[DFT (r2SCAN)] YbMo6S8 [R-3]: imaginary part of the interband dielectric function at 0.5 eV = 11, imaginary part of the interband dielectric function at 0.75 eV = 5.1, imaginary part of the interband dielectric function at 1 eV = 3.9, imaginary part of the interband dielectric function at 1.25 eV = 2.5, imaginary part of the interband dielectric function at 1.5 eV = 1.7, imaginary part of the interband dielectric function at 2 eV = 11
[DFT (r2SCAN)] In2Pd8S [#71]: V_zz at the In nucleus = -5.13 ×10²¹ V/m², asymmetry parameter of the electric field gradient at In = 0.01, magnitude of e²qQ/h at the In site = 95.8 MHz, highest zero-field quadrupole resonance frequency of the In nuclei = 16.0 MHz, V_zz at the S nucleus = -1.92 ×10²¹ V/m², asymmetry parameter of the electric field gradient at S = 0.71
[DFT (r2SCAN)] Ag3MgSc2 [#123]: bulk modulus B_0 = 80 GPa
[DFT (r2SCAN)] Cu2BaGe2 [#139]: R(450 nm) = 50 %, R(550 nm) = 50 %, R(633 nm) = 47 %, R(650 nm) = 47 %
[DFT (r2SCAN)] GaGd [#63]: μ_Gd = 7.25 μB, μ_Ga = -0.04 μB [measured: ordered moment = 6.7 μB (for Gd, give or take 0.4, at 3.6 K, by neutron diffraction, on a powder)]
[DFT (r2SCAN)] Ga5RuCa [#123]: unscreened Drude ħω_p = 4.76 eV, lowest unscreened intraband plasma energy over electric-field directions = 4.67 eV, lowest bulk plasmon energy = 14.51 eV, localized surface plasmon resonance quality factor −ε_1/ε_2 at 633 nm = 0.14, opaque-surface solar absorptance α_sol = 38 %, fraction of daylight transmitted by a 10-nm-thick film = 19 %
[DFT (r2SCAN)] Cr3Ta2B4 [#14]: N(E_F) including spin-orbit coupling = 0.49 per eV per atom, cohesive energy with SOC = 6.19 eV per atom
[r2SCAN+U] Rb4NaPu3O8 [C2/m]: magnetic moment per atom = 0.81 μB/atom
[DFT (r2SCAN)] Ni5Y2Ge3 [#36]: ΔE_f = -0.59 eV per atom
[DFT (r2SCAN)] Al2Pd4TiHf [#187]: real permittivity ε′ at 633 nm = 3.4, optical dielectric constant (imaginary part, 633 nm) = 19
[DFT (r2SCAN)] AlZn5Sc6 [#65]: ΔE_f = -0.42 eV per atom
[DFT (r2SCAN)] RbZn4B3O9 [#13]: Rb 4p electron count per atom (filled states) = 6.0, DOS-weighted average of E − E_VBM over occupied Rb 4p states = -9.09 eV, Zn 3d electron count per atom (filled states) = 9.9, DOS-weighted average of E − E_VBM over occupied Zn 3d states = -4.40 eV, B 2p electron count per atom (filled states) = 1.0, DOS-weighted average of E − E_VBM over occupied B 2p states = -4.76 eV
[r2SCAN+rVV10] NaGdCl4 [P-1]: mean Gd spin magnetic moment including the spin polarization it induces = 7 μB
[r2SCAN+rVV10] TbPbRbBr6 [#163]: energy separation ΔE to the next valence band = 0.00 eV
[DFT (r2SCAN)] CoSi [#62]: second-order elastic constant C44 = 145 GPa, second-order elastic constant C55 = 178 GPa, second-order elastic constant C66 = 166 GPa
[DFT (r2SCAN)] GaSc4Se2S [#10]: avg. Bader vol. (Sc) = 11.5 Å3, avg. Bader vol. (Ga) = 29.1 Å3, avg. Bader vol. (Se) = 29.3 Å3, avg. Bader vol. (S) = 26.2 Å3
[r2SCAN+rVV10] BiY6As3P2 [#12]: real permittivity ε′ at 633 nm = 7.9, optical dielectric constant (imaginary part, 633 nm) = 10
[DFT (r2SCAN)] Ag2Zn2Ga7 [C2/c]: partial DOS of Ag 4d states at E_F per eV and Ag atom = 0.055, partial DOS of Zn 3d states at E_F per eV and Zn atom = 0.012, partial DOS of Ga 4s states at E_F per eV and Ga atom = 0.064, partial DOS of Ga 4p states at E_F per eV and Ga atom = 0.32
[DFT (r2SCAN)] Al2Pt8Pd [#12]: magnitude of e²qQ/h at the Al site = 4.67 MHz, highest zero-field quadrupole resonance frequency of the Al nuclei = 1.33 MHz
[DFT (r2SCAN)] Zn2Al [P-3m1]: average volume per atom = 14.9 Å3/atom
[r2SCAN+rVV10] Ga2KCsI8 [#148]: ΔE_f = -1.00 eV per atom
[DFT (r2SCAN)] WPaLi2O6 [#2]: μ_Pa = 0.15 μB, μ_W = 0.36 μB
[DFT (r2SCAN)] Pt6RhMo2 [#12] (remark: metallic, and in good metals electrons carry most of the heat): ratio of bulk to shear moduli (K/G) = 2.32, P-wave velocity V_P = 5.00 km/s, transverse sound velocity = 2.61 km/s, mean sound velocity v_m = 2.92 km/s, θ_D = 353 K, minimum lattice thermal conductivity κ_min = 0.93 W/(m·K)
[DFT (r2SCAN)] CrAgGeSe3 [#63]: avg. Bader vol. (Ag) = 22.2 Å3, avg. Bader vol. (Cr) = 10.9 Å3, avg. Bader vol. (Ge) = 18.0 Å3, avg. Bader vol. (Se) = 26.9 Å3